DFT results

crystal & space group & system & functional & remark & calculated E$_{g}$ [eV] & lab value \\
\hline
(11$\bar{2}$0) rhombohedral ordered CdS$_{0.5}$Se$_{0.5}$ surface & R$\bar{3}$m & thickness t = 8.0 Å & GGA-PBE & - & 0.26 & - \\
(11$\bar{2}$0) rhombohedral NaNbO$_{3}$ surface & R3c & thickness t = 11.0 Å & PBE0@PBE & - & 5.11 & bulk NaNbO3 (Pbcm): band gap 3.78 eV (295 K, spectroscopic ellipsometry) \\
(11$\bar{2}$0) trigonal WAlN$_{2}$ surface & P3m1 & thickness t = 7.4 Å & r²SCAN & - & 0.00 & - \\
rhombohedral AgP$_{2}$BiSe$_{6}$ & R$\bar{3}$ & two-dimensional (2D) nanosheet, 2 ML & PBE0@PBE & doubtful: the k-mesh, or the interpolation on it, may be too coarse & 2.99 & bulk AgP2BiSe6 (R-3): band gap 1.4 eV (powder, 295 K, diffuse reflectance) \\
orthorhombic ordered Sn$_{0.5}$Ge$_{0.5}$O$_{2}$ & Cmmm & - & PBE+D3 & - & 1.02 & - \\
(001) monoclinic Ta$_{2}$Nb$_{2}$Mo$_{2}$C$_{3}$ surface & C2/m & thickness t = 14.0 Å & GGA-PBEsol & - & 0.00 & - \\
(11$\bar{2}$0) trigonal In$_{3}$PAs$_{2}$ surface & P3m1 & thickness t = 4.3 Å & HSE & - & 2.26 & bulk In3PAs2 (alloy, F-43m): band gap 0.7 eV (0 K, transmission edge and photoluminescence) \\
monoclinic Sb$_{2}$OTe$_{2}$ & C2/m & two-dimensional (2D) nanosheet, 1-layer & HSE & - & 1.39 & - \\
(11$\bar{2}$0) rhombohedral HfTaC$_{2}$ surface & R$\bar{3}$m & thickness t = 9.7 Å & rev-vdW-DF2 & - & 0.00 & - \\
monoclinic Te & C2 & - & HSE06@PBE & - & 0.51 & Te (trigonal): band gap 0.33 eV (300 K, direct) \\
(110) cubic ZrPtSi surface & F$\bar{4}$3m & thickness t = 10.7 Å & HSE06@PBE & doubtful: the step to a band edge, which was taken from another method's bands, may not hold here & 0.33 & - \\
CuSeO4 & Cmcm & - & PBE+U & - & 0.42 & - \\